Calculated properties

1. W₃SnSe₄Te₄ (space group Pmm2, orthorhombic), in the W₃VSe₄Te₄ lattice: hybrid DFT (HSE06) near-Fermi-level density of states (DOS, window half-width ≈ 0.4 eV) 0.310 states/eV per atom
2. Fr₂AgAu₅S₄ (space group P1̄, triclinic): BEEF-vdW formation energy from the elements -0.55 eV/atom
3. Zr₄AlC₂As (space group P6̄m2, hexagonal): PET-OMAD-S (machine-learned potential) (remark: without LO-TO splitting) top zone-centre optical mode 549 cm-1
4. orthorhombic WP, uniaxially strained by -1% along [100]: MACE-MPA-0 (machine-learned potential) V/N 14.5 Å³/atom; vs measured: unstrained WP (Pnma): volume 14.39 Å³/atom (diffraction)
5. CdGa₂Se₄ (space group P4̄2m, tetragonal): HLE16 mean electronic dielectric constant ε_∞ 5.505, n_∞ (orientational average) 2.346; vs measured: CdGa2Se4 (I-4): electronic permittivity 6.2 (along c)
6. W5Mo3 (space group Im-3m): MACE-MPA-0 (machine-learned potential) V/N 15.9 Å³/atom
7. BI₃ (space group P6₃/m, hexagonal), at 8 GPa: DD-RSH-CAM calculated min. direct gap 3.000 eV
8. Ba₂Zn₃Si (space group P6̄m2, hexagonal): DFT (PBEsol) (remark: doubtful) c-axis resistivity–mean free path product 40.01 10⁻¹⁶ Ω m²
9. D022 VPt₃, uniaxially strained by +1.5% along [110]: HSEsol calculated electronic band gap 0.00 eV
10. LaCuOS (space group Cmme, orthorhombic): HISS+SOC calculated electronic band gap 2.82 eV; vs measured: LaCuOS (P4/nmm): band gap 3.1 eV
11. Ca₂ZnTe₂S (space group Immm, orthorhombic): DD-r2SCANH calculated electronic band gap 1.74 eV
12. CrNiSe₂ (space group P3̄1m, trigonal), in the TiCrSe₂ lattice: DFT (r2SCAN) near-Fermi-level density of states (DOS, window half-width ≈ 0.4 eV) 0.650 states/eV per atom, spin polarization near E_F -14.94 %, maximum local spin moment 3.706 μB